First-principles data

Formula, Symmetry, System, Theory, Cell volume per atom [Å^3/atom], observed
CsCl-type MoTa, -, biaxially strained by +1.5% in the (111) plane, vdW-DF-cx, 16.7, -
Sn, P63/mmc, -, GFN1-xTB (tight binding), 34.5, Sn (I41/amd): volume = 27.05 Å³/atom (diffraction)
Co₂NiRuSi₈, "R3m, rhombohedral", P = 2.5 GPa, GFN1-xTB (tight binding), 14.4, -
C₃HfV₄, "P6₃/mmc, hexagonal", +2% [0001] uniaxial strain, DFT-PBEsol, 11.1, -
YScB2N4, P4/mmm, -, DFT-PBEsol, 10.7, -
pyrochlore Cd₂O₇Ta₂, -, biaxially strained by +1.5% in the (001) plane, DFT-PBEsol, 13.0, unstrained Cd2O7Ta2 (Fd-3m): volume = 12.71 Å³/atom (diffraction)
Hg₆S₅Se, "P3m1, trigonal", -, Stillinger-Weber (force field), 25.6, -
BaHf₂O₆Sr, "P4/mmm, tetragonal", biaxially strained by -1% in the (001) plane, PET-OMat-S+D3(BJ) (machine-learned potential), 14.0, -
La₂O₃, "R-3c, rhombohedral", -, DFT-PBE, 17.9, La2O3 (Ia-3): volume = 18.62 Å³/atom (diffraction)
NaO₆ScZr₂, "I-42m, tetragonal", -, MACE-MPA-0 (machine-learned potential), 13.1, -
InN₄Sc₃, "C2/m, monoclinic", biaxially strained by +0.8% in the (100) plane, DFT-PBE, 12.1, -
In₆SSe₄Te, "Cm, monoclinic", -, PBE+D3(BJ), 26.3, -
Al4SbP3, P-43m, +2% uniaxial strain along [001], DFT-r2SCAN, 22.7, -
AlB₂Ga₃N₆, "Cm, monoclinic", -, PET-MAD-S 1.6+D3(BJ) (machine-learned potential), 12.8, -
Au₂S₃Sn, "Imm2, orthorhombic", -, DFT-PBE, 25.0, -
cubic perovskite Cl₃PbRb, "Pm-3m, cubic", -, DFT-PBE, 37.1, -
Sc₂SnTe₄, "I-4m2, tetragonal", -, DFT-PBEsol, 30.0, -
MgSnO2, P4mm, -, PBE+D3(BJ), 17.1, -
GeO₈Sn₃, "C2/m, monoclinic", -1.6% [010] uniaxial strain, PET-OMat-S (machine-learned potential), 11.8, -
In₅N₂P₃, "Cm, monoclinic", biaxially strained by -2% in the (11-20) plane, PET-OMat-S (machine-learned potential), 21.6, -
O₆Pb₂SSe, "Pm, monoclinic", -, DFT-PBEsol, 15.0, -
GeSi4C, P3m1, +2% biaxial strain in the (0001) plane, MACE-MPA-0 (machine-learned potential), 17.9, -
HgMgTe₃Zn, "Cm, monoclinic", -, DFT-PBEsol, 31.8, -
zinc-blende CdS, -, -, DFT-r2SCAN, 25.5, volume = 24.81 Å³/atom (diffraction)
HfN₃Zr₂, "P-3m1, trigonal", -, DFT-PBEsol, 11.6, -
In₂N₅Sc₃, "R-3m, rhombohedral", biaxially strained by -2.4% in the (0001) plane, PET-OMAD-S (machine-learned potential), 11.3, -
Co₁₀CuNi, "P3m1, trigonal", biaxially strained by -1.6% in the (0001) plane, DFT-PBE, 10.8, -
AsIn₂Sb, "P-4m2, tetragonal", -, PET-OMAD-S (machine-learned potential), 31.4, -
In2BAlN4, P3m1, -, DFT-PBEsol, 11.8, -
Hg6Se5Te, R3, -, PET-OMAD-S (machine-learned potential), 29.7, -
Ge₂InSbTe₅, "P3m1, trigonal", -1.5% [1-100] uniaxial strain, rev-vdW-DF2, 30.9, -
AgNO3, R-3c, -, CHGNet 0.3.0 (machine-learned potential), 14.6, AgNO3 (Pbca): volume = 12.97 Å³/atom (diffraction)